| Formula | Symmetry | System | Method | Remark | Result | experiment |
|---|---|---|---|---|---|---|
| antifluorite Mg2Pb | - | - | PET-OMat-S (machine-learned potential) | without LO-TO splitting | highest-frequency Γ mode without LO–TO splitting 194 cm⁻¹ | - |
| TiNbO4 | I-4m2 | +4.5% strain applied along the [001] axis | DFT-PBEsol | - | V/N 12 Å³ per atom | - |
| In2BP3 | P3m1 | - | DFT-HSE06 | - | theoretical minimum direct energy gap 0.526 eV | - |
| TiSnS4 | P3m1 | P = 2 GPa | PBE+D3(BJ) | - | relative volume change -4.699 % | - |
| AlNi | R-3m | (0001) biaxial strain, ε = +3% | DFT-PBEsol | - | V/N 13 Å³ per atom | unstrained AlNi (Pm-3m): volume 11.96 Å³/atom (diffraction) |
| ScGaO3 | Pm-3m | - | PBE0 | - | theoretical band gap 3.5 eV | - |
| one-dimensional long-period superstructure PdCu3 | P4/mmm | P = 1.5 GPa | vdW-DF-C09 | - | electronic density of states near the Fermi level (within about 0.4 eV) 0.283 states/eV per atom | - |
| LaYCuO4 | Aem2 | - | DFT-PBE | - | heat of formation -2.6 eV per atom | - |
| AlZr2NbO8 | I-4 | - | DFT-r2SCAN | - | theoretical minimum direct energy gap 3.621 eV | - |
| LiCrPBr | P3m1 | +4.5% (0001) biaxial strain, out-of-plane dimension fixed | DFT-PBEsol | - | mean nearest-neighbour (NN) spacing 2.564 Å; shortest Li nearest-neighbour distance 2.674 Å; longest Li–neighbour distance in the first coordination sphere 2.881 Å | - |
| PbGe9 | Imm2 | -4.5% uniaxial strain along [100], other dimensions held | DFT-PBE | - | electronic density of states near the Fermi level (within about 0.2 eV) 0.079 states/eV per atom; ΔE vs. the undeformed cell 17.96 meV per atom; applied uniaxial stress (σ > 0 for tension) -5.248 GPa | - |
| HfTiZr2Se8 | I-42m | - | DFT-PBE | doubtful: the gap is so narrow that the bands may be inverted | average electron effective mass 1.54 m₀ | - |
| ordered Zr0.25Ti0.75O2 | Cm | +3% (010) biaxial strain, out-of-plane dimension fixed | DFT-PBEsol | - | average electron effective mass 0.83 m₀ | - |
| ordered Hf0.5Zr0.5Se2 | I-4m2 | +3% strain applied along the [001] axis | DFT-PBE | - | V/N 28 Å³ per atom | - |
| GaAs | F-43m | at the lattice parameters of GaP | DFT-PBEsol | - | low-frequency dielectric constant 13 | unstrained GaAs (F-43m): static permittivity 12.9 (4 K, infrared optical data) |
| GeSi2N4 | P21/m | +0.5% biaxial strain in the (010) plane | DFT-PBEsol | - | average electron effective mass 0.43 m₀ | - |